First-principles data

PbSO3 [P21/m] / PBEsol / volume 14.5 Å3/atom [expt.: volume = 14.77 Å³/atom (diffraction)]
ordered In₀.₅Ga₀.₅Se [P6₃mc, #186] / PBE+D3(BJ) / volume 26.8 Å3/atom
Ga2NAs [R3m] / PBE / volume 17.4 Å3/atom
Cr₃CoS₄Br₄ [Amm2, #38] / rev-vdW-DF2 / volume 21.4 Å3/atom
alpha-calcium fluoride / PET-MAD-S 1.6 (machine-learned potential) / volume 13.5 Å3/atom [expt.: volume = 13.50 Å³/atom (100 K, diffraction)]
HfZr3S8 [P-3m1] / PBE+D3(BJ) / volume 21.8 Å3/atom
Na₆ZnGe₂ [C2/m, #12] / PBEsol / volume 24.6 Å3/atom
Sc2InGaO6 [R3] / PBEsol / volume 11.4 Å3/atom
GaAl2As3 [I-4m2] / PET-OMat-S (machine-learned potential) / volume 23.6 Å3/atom
BaSrSi4 [C2221] / r²SCAN / volume 24.4 Å3/atom
zinc-blende Si₀.₅Ge₀.₅ / GFN1-xTB (tight binding) / volume 23.1 Å3/atom
face-centered cubic yttrium / PET-MAD-S 1.6 (machine-learned potential) / volume 33.3 Å3/atom [expt.: Y (P63/mmc): volume = 33.79 Å³/atom (diffraction)]
CsHgBr3 [Pm-3m] / PBE+D3(BJ) / volume 35.4 Å3/atom [expt.: volume = 38.42 Å³/atom (diffraction)]
LaCu₂ [P6/mmm, #191] / PBEsol / volume 19.8 Å3/atom [expt.: volume = 20.76 Å³/atom (diffraction)]
ordered Rb₀.₂₅K₀.₇₅Bi₂ [P-4m2, #115] / PET-MAD-S 1.6 (machine-learned potential) / volume 36.3 Å3/atom
zinc-blende boron phosphide / revPBE / volume 12.1 Å3/atom [expt.: volume = 11.68 Å³/atom (diffraction)]